Simulation summary

When Sn4Fe (I4/mmm) is calculated with PET-OMat-S (machine-learned potential), the bulk modulus is 54 GPa.
When VAsO5 (vanadium(V) oxide arsenate) (P4/nmm) is calculated with PET-OMat-S+D3(BJ) (machine-learned potential), the bulk modulus is 60 GPa.
We ran WC on AuCa2Sb (Fm-3m) (on the lattice of Sr2AuSb) (remark: doubtful: the gap is so narrow that the bands may be crossed or inverted) and found that its calculated direct band gap is 0.131 eV.
When L12 TaRh3 (Pm-3m) (-3.6% uniaxial strain along [110]) is calculated with r2SCAN meta-GGA, the mean atomic volume is 14.2 Å³ per atom. Experiment gives unstrained TaRh3 (Pm-3m) a volume of 14.38 Å³/atom (diffraction).
We ran GGA-PBEsol on B2PAs (P-4m2) (+0.75% biaxial strain in the (100) plane) (remark: without LO-TO splitting) and found that its highest phonon wavenumber at q = 0 (without LO–TO splitting) is 750 1/cm.
When hexagonal close-packed lutecium is calculated with SG4, the lowest optical phonon frequency at Γ (imaginary shown as negative) is 71.23 1/cm.
When InSr3O (Pm-3m) (+1% biaxial strain in the (001) plane) is calculated with SevenNet-l3i5 (machine-learned potential), the lowest optical phonon frequency at Γ (imaginary shown as negative) is 68.55 1/cm.
When Au3LaGe (Cm) is calculated with BEEF-vdW (remark: doubtful: it relaxed to a cell whose proportions differ from the given one's by over 8%), the mean atomic volume is 22.4 Å³ per atom.
We ran r2SCAN meta-GGA on InNaGeO4 (I-4) and found that its a-axis length is 5.037 Å, its c is 8.880 Å, its mass density is 4.046 g/cc and its average distance from each atom to its closest neighbor is 1.880 Å.
When Mg6NPSb2 (Fm-3m) is calculated with GAM, the ΔHf is -0.08 eV atom⁻¹.
We ran PET-OMat-S (machine-learned potential) on Au6ZrSc (P4/mmm) and found that its bulk modulus is 110 GPa.
When Mo4Cr (R-3m) is calculated with PET-OMat-S (machine-learned potential) (remark: without LO-TO splitting), the highest phonon wavenumber at q = 0 (without LO–TO splitting) is 234 1/cm.
We ran r²SCAN+rVV10 on PdLaBa2O6 (Fm-3m) and found that its ΔHf is -2.36 eV atom⁻¹.
We ran rVV10 on AsSeCl (C2/m) and found that its a-axis length is 12.50 Å, its lattice constant b is 3.786 Å, its c is 6.575 Å, its mass density is 4.136 g/cc, its average distance from each atom to its closest neighbor is 2.660 Å and its average nearest-neighbor distance around Se (CN = 3) is 2.609 Å.
When IrLiSSe (R3m) is calculated with vdW-DF2, the average electron effective mass is 0.34 m₀.
When Al5CuAg4 (P-6m2) is calculated with HSE06 hybrid DFT (remark: without LO-TO splitting), the highest phonon wavenumber at q = 0 (without LO–TO splitting) is 283 1/cm.
We ran TASK on PdSiS3 (C2/m) and found that its average electron effective mass is 0.70 m₀.
When Cd3ZnAs4P4 (P1) is calculated with PET-MAD-S 1.6 (machine-learned potential), the bulk modulus is 43 GPa.
We ran HSE06 hybrid DFT on Cu3KO2 (P-3m1) and found that its ΔHf is -0.76 eV atom⁻¹.
We ran HSE06 hybrid DFT on BaPd2Ag4 (I4/mmm) and found that its elastic tensor component C33 is 133.1 GPa, its elastic tensor component C44 is 23.94 GPa and its isotropic Poisson ratio (VRH) is 0.350.
When Al2In2PAs3 (P-4m2) (+2% biaxial strain in the (110) plane, other dimensions held) is calculated with PBEsol+D4, the lowest optical phonon frequency at Γ (imaginary shown as negative) is 56.00 1/cm.
We ran r2SCAN meta-GGA on Sr2BN2Cl (R-3m) (on the lattice of Sr2BN2Br) and found that its average distance from each atom to its closest neighbor is 2.061 Å and its avg. NN distance at the Cl site (6 neighbors) is 3.254 Å.
We ran r2SCAN meta-GGA on TiO2(B) (C2/m) and found that its mean atomic volume is 11.9 Å³ per atom. In experiments on TiO2 (P42/mnm), the volume is 10.41 Å³/atom (diffraction).
We ran PET-OMat-S (machine-learned potential) on In2AlAg (Amm2) and found that its mean atomic volume is 22.8 Å³ per atom.
When NbZrHfTe6 (P3m1) is calculated with HSE12+SOC, the calculated bandgap is 0.00 eV.
When BaPbF6 (barium hexafluoroplumbate(IV)) (R-3m) is calculated with TM, the ΔHf is -2.82 eV atom⁻¹.
We ran DFT-LDA on NaICl2 (C2/c) and found that its calculated bandgap is 1.49 eV.
We ran MS-PBEl on WSnS3Se (P3m1) and found that its DOS near EF (about ±0.2 eV) is 0.266 states/eV per atom.
We ran SevenNet-l3i5 (machine-learned potential) on Sr2SiF8 (C2/m) (+1% uniaxial strain along [001]) and found that its mean atomic volume is 14.9 Å³ per atom.
When ordered MgS0.25Te0.75 (Pmn2_1) is calculated with PBEsol+D3(BJ), the calculated bandgap is 2.66 eV.
When Hf2CS MAX phase is calculated with DFT-LDA, the DOS near EF (about ±0.2 eV) is 0.176 states/eV per atom.
When Zr2YN3 (I4/mmm) is calculated with PET-MAD-S 1.6 (machine-learned potential), the lowest optical phonon frequency at Γ (imaginary shown as negative) is 163.2 1/cm.